At the r²SCAN+rVV10 level, monoclinic Sb2SiO5 [C2/c] shows a net moment of 0.00 μB/atom.
At the rev-vdW-DF2 level, Rb2GeS3 [C2/m] shows a volume of 30.2 Å³/atom. Experimentally, Rb2GeS3 (C2/m) has a volume of 30.40 Å³/atom (296 K, diffraction).
At the r²SCAN+rVV10 level, cubic ZnNiTe [F-43m] shows a density of 8.03 g/cm³, an energy above competing phases of 156 meV/atom, a cohesive energy of 3.23 eV/atom and a states at Fermi level of 0.26 per eV per atom.
At the r2SCAN level, hexagonal Li3B2 [P63/mmc] shows a resistivity at 300 K of a square wire 8 nm wide in r2SCAN of 20.6 μΩ cm.
At the PBEsol with the coupling to phonons level, LuAu3 [I4/mmm] shows a Sommerfeld coefficient γ of 4.87 mJ/(mol K²).
At the r2SCAN level, hexagonal Sc2PbH2 [P63/mmc] shows an energy of formation of -0.66 eV/atom.
According to r²SCAN+rVV10, hexagonal Ba4OI3Cl3 [P63mc] has a hydrostatic piezoelectric coefficient of 13.9 pC/N, a least principal strain coefficient in a field along the polar axis of -9.7 pC/N, a largest piezoelectric shear coefficient of 37.4 pC/N and a largest coupling of a shear thickness vibration of 13.5 %.
According to PBE, cubic BaSn3 [Pm-3m] (wavelength: 532, thickness: 10) has a chroma C* of 2, a share of sunlight that a flat surface absorbs of 21 %, a transmittance of daylight through a film 10 nm thick of 23 %, a width of the hyperbolic range of photon energy of 0.00 eV and a contrast of the reflectance between polarisations at 532 nm of 0 points.
At the r2SCAN level, orthorhombic LaV2B6 [Immm] shows a volume of 10.0 Å³/atom.
According to r2SCAN, antiperovskite Ce3AlN has an energy of formation of -0.88 eV/atom.
According to PBEsol, for the best-conducting or the mean polarisation, tetragonal ZrSb2 [P4/nmm] (wavelength: 633, thickness: 10) has an energy of the lowest plasmon for the best-conducting or the mean polarisation of 16.25 eV.
According to r2SCAN, cubic Li2LaIn [Fm-3m] has a volume of 22.6 Å³/atom.